First-principles data

Compound & Symmetry & experimental value & Method & Result \\
\hline
orthorhombic AlNbCl$_{8}$ & Immm & - & HSE06 & theoretical minimum vertical gap between the valence and conduction bands 3.55 eV; theoretical band gap with SOC 3.48 eV \\
Bi$_3$FeO$_{12}$Sr$_2$ & No. 2 & - & HSE06 & theoretical minimum vertical gap between the valence and conduction bands 1.70 eV \\
Cr$_4$Mo$_4$Re$_4$Si$_{23}$ & No. 5 & - & HSE06 & theoretical minimum vertical gap between the valence and conduction bands 1.05 eV; theoretical band gap with SOC 0.83 eV \\
Lu2Si2O7 & Fd-3m & Lu2Si2O7 (C2/m): optical gap 7.15 eV (10 K, exciton peak in synchrotron VUV luminescence excitation) & HSE06 & theoretical minimum vertical gap between the valence and conduction bands 7.17 eV; theoretical band gap with SOC 6.99 eV \\